At the PBEsol level, C: diamond with 4 H added, in charge state −1, structure 6195a1 shows an E − E_start of -1.67 eV.
According to HSE06, Li2CN2 (I4/mmm) has a calculated E_g (direct) of 4.92 eV.
According to LDA (charged gate), Cl|Ge5Si1|NC at −2% strain with 19×10¹² electrons per cm² has a V_g of 0.515 V and a capacitive equivalent thickness of 1.53 nm.
According to r²SCAN, the (10-11) surface of NaF (P63/mmc) has a surface energy of 0.7 J/m2.
Experiment gives ThOs2 (Fd-3m) a volume of 19.13 Å³/atom (diffraction). At the r²SCAN level, C15 ThOs2 shows a volume per atom of 19 Å^3/atom.
According to HSE06, with the vacuum from r2SCAN+rVV10, the (001) facet of HfS2Cl2 (P-1) has a HSE06 ionisation potential (IP) for the lowest-energy facet of 6.67 eV and a HSE06 electron affinity of 4.03 eV.
According to r2SCAN+rVV10, Li3AlTe3 (C2221) has a magnetization M of 0.0 Bohr magnetons per atom.
According to r²SCAN, PdPbBi2 (P4/nmm) has a density ρ of 11.29 g/cm^3, an energy relative to competing phases of 100 meV/atom, a cohesive energy E_c of 2.94 eV/atom and a Fermi-level density of states of 0.63 per eV per atom.
According to r²SCAN, TaPtGa (F-43m) has an enthalpy of formation of -0.7 eV/atom.
According to r²SCAN, YCo6P4 (P-6m2) (spin polarization neglected) has a calculated bandgap energy of 0.0 eV.
At the r2SCAN level, InP, doped with 10^16 cm⁻³ Cd, grown at 1000 °C with anion share 0.35 shows a log10 of the hole concentration in cm⁻³ of 16.00, a log10 of the compensating charge density in e/cm³ of 12.82, a solid solubility as log10(atoms/cm³) of 19.72 and a thermodynamic supersaturation of -1.27 eV.
At the PET-OMat corrected by r2SCAN+rVV10, by classical dynamics level, Na3Dy5Cl18 (P3) (element: Na, temperature: 600, vacancies: 2) (remark: an upper limit) shows a log10 Na self-diffusivity (or upper limit) in MD simulations with a DFT-corrected force field at T = 600 K and 2% Na-site vacancy concentration of -5.03 cm²/s and a log σ_ion (or upper bound) for Na at T = 600 K and 2% Na-site vacancy concentration of -0.21 log₁₀ of S/cm.